First-principles data

ordered CaSe0.5Te0.5 (space group R-3m, rhombohedral) (-3% biaxial strain parallel to (10-10)) was studied in DFT-PBE, where its ΔE vs. the undeformed cell equals 14.80 meV atom⁻¹ and its mean in-plane stress (negative in compression) equals -2.741 GPa. YInN2 (space group P-3m1, trigonal) was studied in PET-OMat-S (machine-learned potential), where its K_0 equals 155 GPa. ordered WSe0.75Te1.25 (space group P3m1, trigonal) (+1.6% biaxial strain parallel to (0001)) was studied in r2SCAN+rVV10, where its electron effective mass m* equals 0.52 m₀. Experiment gives NiSi (Pnma) a volume of 12.10 Å³/atom (diffraction). Within PET-OMAD-S (machine-learned potential), orthorhombic NiSi (space group Pnma, orthorhombic) is found to have an average volume per atom of 12 Å³/atom. CdZnSeTe (space group P3m1) was studied in DFT-r2SCAN, where its calculated direct gap E_g,dir equals 0.360 eV. A sheet of GaSbSe2Te (+1.5% biaxial strain in its plane) was studied in PET-MAD-S 1.6 (machine-learned potential) (remark: without LO-TO splitting), where its top zone-centre optical mode equals 211 cm-1. Ag2Cu3NiSn2 (space group Pm, monoclinic) (-3.6% biaxial strain parallel to (001)) was studied in DFT-PBE, where its ε_⊥ (normal to the (001) plane) equals 6.915 %. Within PW91, a 2D slab of Mg2GeBr6 is found to have an EA of 3.5 eV. Within PET-OMat-S (machine-learned potential), ordered W0.5Mo0.5N (space group P-3m1, trigonal) (+3% uniaxial deformation along [0001], cell otherwise fixed) is found to have a ΔE vs. the undeformed cell of 20.44 meV atom⁻¹ and a uniaxial stress σ (positive in tension) of 20.61 GPa. Within revPBE, ScMn4Al8 (space group I4/mmm, tetragonal) is found to have a calculated energy gap of 0.0 eV. Within PW91, NbW3CrN5 (space group P3m1, trigonal) is found to have a density of states within about 0.2 eV of the Fermi energy of 0.597 states/eV per atom and a spin polarization P close to the Fermi level of 19.40 %. Within DFT-PBE, Li3Co4O4F3 (space group I4/mmm, tetragonal) (-2% biaxial strain parallel to (001)) is found to have a unit-cell edge length a of 2.901 angstrom, a lattice constant c of 30.41 angstrom, a theoretical density of 4.898 g/cm³, an avg. NN distance r_NN of 2.043 angstrom, a min. Co–1NN distance of 2.052 angstrom and a largest Co–ligand distance in the first coordination shell of 2.297 angstrom. OsFeSb3As (space group Pm, monoclinic) (+3% [010] uniaxial strain) was studied in LDA (VWN), where its density of states within about 0.2 eV of the Fermi energy equals 0.430 states/eV per atom. rock-salt NaCl (space group Fm-3m) (on the lattice of AgCl) was studied in DFT-PBEsol, where its avg. NN distance r_NN equals 2.725 angstrom and its average nearest-neighbor distance at the 6-coordinate Na site equals 2.725 angstrom. Within rev-vdW-DF2, BiMnO3 (space group C2/m) is found to have an average nearest-neighbor distance at the 2-coordinate O site of 1.916 angstrom. PtGeNi2Si4 (space group P2/m, monoclinic) was studied in DFT-PBE, where its average nearest-neighbor distance at the 10-coordinate Ge site equals 2.828 angstrom. AgAlO2 (space group P63/mmc, hexagonal) (+4.5% biaxial strain parallel to (0001)) was studied in PBE0@PBE, where its calculated direct gap E_g,dir equals 5.045 eV. Within DFT-PBE, Ga4Al4N7As (space group Pm, monoclinic) (+0.8% [100] uniaxial strain) is found to have an average volume per atom of 13 Å³/atom. rutile-type BeF2 (space group P42/mnm, tetragonal) was studied in DFT-r2SCAN (remark: doubtful: it includes the strain energy of another functional's geometry), where its structural energy difference relative to the P3121 form equals 262.9 meV atom⁻¹. B2 VRu (space group Pm-3m, cubic) was studied in DFT-r2SCAN, where its density of states within about 0.2 eV of the Fermi energy equals 1.504 states/eV per atom and its average band velocity magnitude at E_F equals 3.210 10⁵ m/s. Experiment gives unstrained SiO2 (α-quartz, P3121) an electronic permittivity of 2.4. Within PBE+D3(BJ), α-quartz SiO2 (space group P3221) (+2.25% uniaxial strain along [0001]) is found to have a mean electronic dielectric constant ε_∞ of 2.438. Within PET-OMat-S (machine-learned potential), B2 AuMn (remark: not the ground state; without LO-TO splitting) is found to have a top zone-centre optical mode of 158 cm-1. Cu2AuSn (space group Fm-3m, cubic) was studied in DFT-PBE, where its average volume per atom equals 16 Å³/atom. Within rev-vdW-DF2, CsPbFBr2 (space group P4/mmm) is found to have a hole effective mass (harmonic mean over directions) of 0.223 m₀.